DFT results

PET-OMAD-S (machine-learned potential) run on IrCu (P-6m2, no. 187) finished: bulk modulus B = 250 GPa
PET-OMAD-S (machine-learned potential) run on Zn2STe (R3m) finished: bulk modulus B = 58 GPa
PET-OMAD-S (machine-learned potential) run on TaP (tantalum phosphide) (I4_1md, no. 109), at 8 GPa finished: bulk modulus B = 236 GPa [experimental value: TaP (I41md) at ambient pressure: bulk modulus 225 GPa (synchrotron XRD in a diamond anvil cell)]
PET-OMat-S (machine-learned potential) run on InAl2NAs2 (I-4m2, no. 119) finished: bulk modulus B = 80 GPa
PET-OMAD-S (machine-learned potential) run on ordered GaSb0.25As0.75 (P-43m, no. 215) finished: bulk modulus B = 60 GPa
PET-OMAD-S (machine-learned potential) run on LiRhAl2 (Fm-3m, no. 225) finished: bulk modulus B = 116 GPa
PBEsol run on B1 scandium nitride finished: bulk modulus B = 213 GPa [experimental value: bulk modulus 221 GPa (powder, synchrotron XRD in a diamond anvil cell to 53.9 GPa)]
r2SCAN run on ordered Hf0.5Ti0.5C (P4/nmm, no. 129) finished: bulk modulus B = 247 GPa
PBEsol run on TiWRuC (P-6m2, no. 187) finished: bulk modulus B = 278 GPa
PBEsol run on CdZnSSe (P3m1, no. 156) finished: bulk modulus B = 60 GPa
PBEsol run on WZ indium phosphide finished: bulk modulus B = 67 GPa [experimental value: InP (F-43m): bulk modulus 71 GPa (from measured elastic constants)]
SevenNet-0 (machine-learned potential) run on Hf2CO (P-3m1, no. 164) finished: bulk modulus B = 184 GPa
PET-OMAD-S (machine-learned potential) run on cubic zirconium oxysulfide finished: bulk modulus B = 136 GPa
PBE run on Rb2IBr (P4/mmm) finished: bulk modulus B = 10 GPa
PBEsol run on CsCl-type YZn finished: bulk modulus B = 66 GPa [experimental value: bulk modulus 64.2 GPa (single crystal, from single-crystal elastic constants)]
PBEsol run on NaSbF6 (Fm-3m), at 2.5 GPa finished: bulk modulus B = 40 GPa
PET-OMAD-S (machine-learned potential) run on VAs (vanadium arsenide) (P6_3/mmc, no. 194) finished: bulk modulus B = 146 GPa
r2SCAN run on RuIrCuAl (P4mm, no. 99) finished: bulk modulus B = 234 GPa
PBEsol run on ZrVC2 (P4/mmm, no. 123) finished: bulk modulus B = 258 GPa
SevenNet-0 (machine-learned potential) run on HfTi2N3 (P-3m1, no. 164) finished: bulk modulus B = 278 GPa
PBEsol run on B1 magnesium sulfide finished: bulk modulus B = 79 GPa [experimental value: bulk modulus 78.9 GPa (powder, high-pressure equation of state)]
PBEsol run on GaBAs2 (P-4m2, no. 115), -3.6% uniaxial strain along [110] finished: bulk modulus B = 102 GPa
PBE+D3(BJ) run on ordered Cd0.25Zn0.75O (P-43m, no. 215) finished: bulk modulus B = 155 GPa
PET-OMAD-S (machine-learned potential) run on layered LiRhO2 (R-3m) finished: bulk modulus B = 121 GPa
MACE-MPA-0 (machine-learned potential) run on Ru2IrNi (P3m1) finished: bulk modulus B = 289 GPa
PBEsol run on ScInN2 (R-3m) finished: bulk modulus B = 196 GPa
PBEsol run on body-centered cubic molybdenum finished: bulk modulus B = 281 GPa [experimental value: bulk modulus 273 GPa (bcc)]
PET-OMat-S (machine-learned potential) run on Al2AsSb (P-4m2) finished: bulk modulus B = 57 GPa
PET-OMAD-S (machine-learned potential) run on LiIr (P-6m2) finished: bulk modulus B = 149 GPa
r2SCAN run on RbO3I (R3m) finished: bulk modulus B = 27 GPa
PBEsol run on cubic boron arsenide (F-43m, no. 216), +2.4% biaxial strain in the (001) plane finished: bulk modulus B = 122 GPa [experimental value: unstrained BAs (cubic, F-43m): bulk modulus 148 GPa]
PBEsol run on ilmenite-type magnesium titanate finished: bulk modulus B = 175 GPa [experimental value: bulk modulus 161 GPa (single crystal, high-pressure single-crystal X-ray diffraction)]